Calculated properties

In2Si2S3O3 (P1), +2% uniaxial strain along [001], other dimensions held / DFT (r2SCAN) / E_strained − E_unstrained 2.624 meV/atom / uniaxial normal stress (compression negative) 2.404 GPa
HfSn2S6 (R-3), at 2 GPa / optPBE-vdW / frequency of the lowest Γ-point optical mode (negative values denote imaginary frequencies) 21.69 1/cm
wurtzite InAs, +1.6% uniaxial strain along [0001] / PET-MAD-S 1.6+D3(BJ) (machine-learned potential) / cell volume per atom 28.3 Å^3/atom; vs lab value: unstrained InAs (F-43m): volume 27.79 Å³/atom (diffraction)
Y4Rh4PbSi3 (I4mm) / PBEsol+DMFT / maximum dynamically screened moment of a d shell in the paramagnetic state 0.043 μB / largest unscreened (instantaneous) d-shell local moment 1.196 μB / quasiparticle mass renormalization 1.032
LuCuCd (P63/mmc) / r2SCAN+SOC / formation enthalpy -0.21 eV atom⁻¹
B12SiC (R3m) / BEEF-vdW / cell volume per atom 8.1 Å^3/atom
Xe (P63/mmc), at 1.5 GPa / HSE06+D3 / lattice parameter along the a axis 4.177 Å / lattice parameter c 6.819 Å / density 4.232 g/cc / mean NN distance 4.176 Å / shortest Xe nearest-neighbour distance 4.176 Å / longest Xe bond length in the first coordination shell 4.177 Å; vs lab value: Xe (P63/mmc): a = 4.34 Å (film, 26 K); Xe (solid, Fm-3m) at ambient pressure: density 3.78 g/cm³ (solid, cryogenic)
CaPd2Pt2Ag (Imm2) / PBEsol+U+SOC / calculated bandgap energy 0.00 eV
HfZrTaCu (I4/mmm) / DFT (PBEsol) (remark: doubtful: the cell and its end members may not have kept one structure) / mixing enthalpy with respect to P4/mmm HfZr2Cu and P4/mmm HfTa2Cu 41.75 meV/atom
PS (C2/c), at 2 GPa / HSE06+D3 / calculated bandgap energy 2.67 eV
Mg2NiAg (P4/mmm) / DFT (r2SCAN) / density 5.647 g/cc / mean NN distance 2.689 Å / lattice parameter along the a axis 3.052 Å / lattice parameter c 6.793 Å / avg. NN distance at the Ni site (12 neighbors) 2.769 Å
RuTe2 (Pa-3), at 2 GPa / DFT (r2SCAN) / modulus of rigidity (Hill average) 88.58 GPa / Young's modulus E in the Hill approximation 216.8 GPa / c11 281.4 GPa / c12 55.25 GPa / c44 75.20 GPa
AlLaSn (P4/nmm) / DFT (PBEsol) / cell volume per atom 25.9 Å^3/atom
TiN / DFT (r2SCAN) / c44 175.2 GPa / VRH Poisson's ratio 0.226 / polycrystalline P-wave velocity 10.18 km/s / transverse sound velocity vt of the polycrystalline aggregate 6.057 km/s / Debye characteristic temperature from elastic data 941.8 K; vs lab value: C44 163 GPa (cubic), Poisson's ratio 0.25, longitudinal speed of sound 9.4 km/s (Brillouin scattering), transverse speed of sound 5.72 km/s (Brillouin scattering), Debye temperature 636 K (B1, calorimetric, computed per mole of metal atoms only, low-temperature specific heat)
frankdicksonite (BaF2), started as C2/m / optB88-vdW / formation enthalpy -4.29 eV atom⁻¹; vs lab value: formation enthalpy -1209 kJ/mol (fluorite)
Ba2MgAl7 (P-4m2) / HSE03 / cell volume per atom 24.2 Å^3/atom
P2Se5 (Fdd2) / hybrid DFT (HSE06) / calculated bandgap energy 2.17 eV
Al3PAsSb (Cm) / DFT (PBEsol) / calculated bandgap energy 0.77 eV
TaCr2 (I41/amd) / DFT (r2SCAN) / lattice parameter along the a axis 4.871 Å / lattice parameter c 6.902 Å / density 11.56 g/cc / mean NN distance 2.576 Å / mean interatomic distance between tantalum and its 16 nearest neighbouring atoms 2.890 Å; vs lab value: TaCr2 (phase not stated): density 11.23 g/cm³ (X-ray density)
TaRuNiCu (Pmmm), -0.8% biaxial strain in the (001) plane / hybrid DFT (HSE06) / cell volume per atom 13.1 Å^3/atom
ordered AuBS0.5TeSe0.5 (C2) / DFT (r2SCAN) (remark: doubtful) / directionally averaged hole effective mass (harmonic mean) 0.465 m_e
MoZr3Nb2N6 (P-6m2) / PET-MAD-S 1.6 (machine-learned potential) (remark: without LO-TO splitting) / highest Γ-point phonon frequency 665 1/cm
TiWPtAl3 (Amm2), -3% uniaxial strain along [010], other dimensions held / HLE17 / electronic DOS in a window of about ±0.2 eV centered on the Fermi energy 0.357 states/eV per atom
PbZn3Te4 (P-43m) / optB88-vdW (remark: doubtful: the pseudopotential, basis or grid may have caused an error; without LO-TO splitting) / highest Γ-point phonon frequency 159 1/cm